First-principles data

Formula; Symmetry; Case; Functional; Remark; Result; lab value
Na2TaNbO6; Imm2; -; hybrid DFT (HSE06); -; calculated band gap 3.61 eV; -
Fe5Ge; P-3m1; -; AM05; -; "density of states within about 0.2 eV of the Fermi level 0.883 states/eV per atom; spin polarisation near the Fermi level -25.24 %; largest spin moment on one atom 2.465 μB"; -
Pd3Cd; Pm-3m; -; PET-MAD-S 1.6 (machine-learned potential); -; "shear modulus (Hill average) 36.36 GPa; Young's modulus (Hill average) 100.5 GPa; elastic constant C11 166.1 GPa; elastic constant C12 131.0 GPa; elastic constant C44 59.02 GPa; Poisson's ratio (Hill average) 0.383"; -
SrZnO2; R-3m; -2% (10-10) biaxial strain; hybrid DFT (HSE06); -; volume 18.6 Å³/atom; unstrained SrZnO2 (Pnma): volume 13.90 Å³/atom (diffraction)
Ag3Ni; P4/mmm; -; AM05; doubtful: it includes the strain energy of another functional's geometry; energy of formation 0.14 eV/atom; -
Ti3WAl2; P4/mmm; -; DFT-LDA; -; volume 15.3 Å³/atom; -
CdSnSi2O7; C2; -; RPA@r²SCAN; -; energy of formation -2.44 eV/atom; -
MnGe; Pm-3m; -; r²SCAN-L; -; net moment 0.48 μB/atom; "MnGe (B20, P213): saturation moment per atom 0.95 μB (in a saturating field, 5 K, approximate; field-induced technical saturation above about 13 T, helimagnet, magnetization curves)"
NaIF6; R-3m; -; DFT-LDA; doubtful; mean electron mass 2.82 m_e; -
HfPt2; I4/mmm; -; PET-OMAD-S (machine-learned potential); -; "elastic constant C44 72.37 GPa; Poisson's ratio (Hill average) 0.370"; -
Mo3Se2S2Te2; Cm; under 1.5 GPa; hybrid DFT (HSE06); doubtful; mean electron mass 0.58 m_e; -
PdSnF6; R-3m; -; DFT (PBEsol); -; volume 12.9 Å³/atom; -
La2Ag2AlInGa4; Pmm2; -; DFT (r2SCAN); -; calculated band gap 0.00 eV; -
Hf6RhSn2; P-62m; -; SevenNet-0 (machine-learned potential); -; energy of formation -0.45 eV/atom; -
WRuCo4; F-43m; -; DFT-LDA; -; net moment 0.32 μB/atom; -
UPd2Al3; P6/mmm; -; optB88-vdW+SOC; not the ground state; "density of states within about 0.2 eV of the Fermi level 1.191 states/eV per atom; largest spin moment on one atom 1.649 μB; largest orbital moment on one atom, in size 2.346 μB"; ordered moment 0.85 μB (hexagonal, for U)
MgSc2TiO; P4/mmm; -; MACE-MPA-0 (machine-learned potential); -; energy of formation -1.15 eV/atom; -
Ni7Ge; P-6m2; +3.6% (0001) biaxial strain; DFT (PBEsol); -; net moment 0.32 μB/atom; -
ZnAl4P4S; R3m; -; rSCAN; -; mean electron mass 0.35 m_e; -
Te2O2SeS; Pm; +1% (001) biaxial strain; HSE06+D3; -; "onset of strong absorption (10 per μm) 3.172 eV; reflectance at 589 nm 25.08 %; refractive index at 589 nm 3.007; extinction coefficient at 589 nm 0.000; refractive index at 193 nm 1.525; extinction coefficient at 193 nm 1.913"; -
ZrRuSi; P-62m; uniaxially strained by +1.5% along [11-20]; DFT (r2SCAN); -; "lattice constant a 6.692 Å; lattice constant c 3.675 Å; density 7.635 g/cm³; mean distance to the nearest neighbour 2.577 Å; shortest distance from Zr to its first shell of neighbours 2.728 Å; longest distance from Zr to its first shell of neighbours 3.055 Å"; unstrained ZrRuSi (Fe2P type, P-62m): a = 6.684, c = 3.672 Å (298 K)
C18H14N2O2Te2; P2_1/c; -; r²SCAN+D3(BJ); doubtful; hole mass (harmonic mean over directions) 3.270 m_e; -
AgTi4; R-3m; -; DFT (r2SCAN); -; volume 17.3 Å³/atom; -
Al5N4As; R-3m; -; DFT (PBEsol); -; energy of formation -0.91 eV/atom; -